First-principles data

Formula  Symmetry  System  Functional  Remark  Result  experimental value
chalcopyrite CuGaSe2  I-42d  V substituting for Ga, 1 in 8  r2SCAN meta-GGA  -  net spin moment of the cell 2 μB; largest spin moment on one atom 1.990 μB  -
Sb3AsN4O4  P1  -  r2SCAN meta-GGA  -  mean distance from As to its 4 nearest neighbours 1.756 Å  -
(10-10)-oriented Fe3Al2Ge surface  P6_3/mmc, No. 194  film thickness 8.4 Å  r2SCAN meta-GGA  -  surface energy 1.78 J/m²  -
CaAgZn4  F-43m, No. 216  neutral zinc vacancy defect, supercell of 24 atoms  HSE12s+SOC  doubtful  density of states within about 0.4 eV of the Fermi level 0.298 states/eV per atom  -
(11-20)-oriented BaRhO6I surface  P312, No. 149  film thickness 5.2 Å  mBEEF  -  ionization potential 6.01 eV  -
CdZn3Sn2O8  R-3m, No. 166  neutral zinc vacancy defect, supercell of 28 atoms  DFT (PBEsol)  -  calculated widest gap near the Fermi level 0.345 eV; calculated gap between filled and empty levels 0.000 eV  -
Ag7Cu  Cmmm, No. 65  -  r2SCAN+D3(BJ)-ATM  -  density of states within about 0.4 eV of the Fermi level 0.249 states/eV per atom  -
(110)-oriented Pt3Cu2 surface  P4/m, No. 83  film thickness 17.2 Å  r2SCAN meta-GGA  -  density of states within about 0.2 eV of the Fermi level 0.875 states/eV per atom  -
(100)-oriented BaAg2GaSn surface  P4/nmm, No. 129  film thickness 9.5 Å  HSE06 hybrid DFT  doubtful: it includes the strain energy of another functional's geometry  surface energy 0.64 J/m²  -
Cs2SCl4Br2  I4/mmm, No. 139  -  PET-OMat-S (machine-learned potential)  -  bulk modulus 11 GPa  -
(11-20)-oriented CaYSeS surface  R3m, No. 160  film thickness 7.9 Å  HISS  -  calculated band gap 0.00 eV  -
(110)-oriented Sr2V2O7 surface  C2/m, No. 12  film thickness 17.6 Å  HSE06 hybrid DFT  -  calculated smallest direct gap 4.974 eV  bulk Sr2V2O7 (P-1): band gap = 2.97 eV (powder, UV-visible absorption edge)
Ca2Pt3InAl4  P-4m2, No. 115  -  r2SCAN+SOC  -  density of states within about 0.4 eV of the Fermi level 0.445 states/eV per atom  -
β-Ga2Se3  -  copper substitutional on gallium (site 2 of 2), site fraction 1/12  r2SCAN+rVV10  doubtful: it includes the strain energy of another functional's geometry  substitution energy 2.22 eV  -
PbSnTe2  -  slab cut parallel to the (11-20) plane, thickness ≈ 9 Å, indexed as {110} in the underlying cubic cell  N12  -  calculated smallest direct gap 0.678 eV  -
Cd4SSe2Te  Amm2, No. 38  neutral tellurium antisite on the sulfur site, supercell of 32 atoms  r2SCANh  -  calculated widest gap near the Fermi level 1.285 eV; calculated gap between filled and empty levels 1.285 eV  -